Simulation summary

According to r²SCANh, zinc-blende AlP has a computed band gap of 2.43 eV. As measured, it has a band gap of 2.45 eV (300 K, indirect absorption edge).
At the DFT-PBE level, cubic SrAl$_2$ in Fd$\bar{3}$m (fixed SrRh$_2$ cell) shows a computed band gap of 0.00 eV.
At the HSE06@PBE level, trigonal BeZnS$_2$ in P3m1 (+3% biaxial strain parallel to (0001), zero out-of-plane strain) shows a computed band gap of 4.32 eV.
At the DFT-r2SCAN level, ceria (CeO2) in Fm-3m (-0.75% biaxial strain in the (001) plane) shows a computed band gap of 2.18 eV. As measured, unstrained CeO2 (cubic, Fm-3m) has a band gap of 3.2 eV.
At the PBE+D3 level, trigonal MgGeN$_2$ in P3m1 ((0001) biaxial strain, ε = -3%) shows a computed band gap of 0.37 eV. Measurements on MgGeN2 (Pna21) find a band gap of 4.28 eV (film, optical transmittance).
According to DFT-PBEsol, MoW2 in P-3m1 has a computed band gap of 0.00 eV.
According to DFT-PBE, tetragonal YC$_2$ in I4/mmm (+1.5% shear deformation between [001] and [100]) has a computed band gap of 0.00 eV. In experiments on unstrained YC2 (CaC2 type (C11a), body-centred tetragonal, I4/mmm), the band gap is 0 eV (a metal, no gap).
At the DFT-PBE level, trigonal Cs$_2$PdC$_2$ in P$\bar{3}$m1 shows a computed band gap of 1.73 eV.
At the LDA+SOC level, trigonal ScAl$_3$N$_4$ in P3m1 shows a computed band gap of 2.94 eV.
According to HSE06@PBE, CaZn2P2 in P-3m1 (-1% uniaxial strain along [0001]) has a computed band gap of 1.52 eV.
According to DFT-PBEsol, ZnTe in F-43m (+1.6% biaxial strain in the (001) plane, other dimensions held) has a computed band gap of 1.08 eV. When unstrained ZnTe (cubic, F-43m) is measured, the band gap is 2.26 eV (300 K).
At the HSE06@PBE level, Tl2SiF6 in Fm-3m (on the lattice of K2SiF6) shows a computed band gap of 5.73 eV.
At the GW (G0W0@PBEsol) level, cubic CaF$_2$ shows a computed band gap of 10.65 eV. As measured, it has a band gap of 12.0 eV (298 K).
At the DFT (LDA) level, tetragonal YNi$_2$B$_2$C in I4/mmm ((001) biaxial strain, ε = -3%) shows a computed band gap of 0.00 eV. When unstrained YNi2B2C (I4/mmm) is measured, the band gap is 0 eV (a metal, no gap).
According to DFT-PBEsol, rhombohedral K$_4$ZnP$_2$ in R$\bar{3}$m has a computed band gap of 0.99 eV.
According to HSE06@PBE, cubic CsBr in Fm$\bar{3}$m (fixed CsCl cell) has a computed band gap of 5.84 eV. Measurements on unstrained CsBr (Pm-3m) find a band gap of 7.3 eV.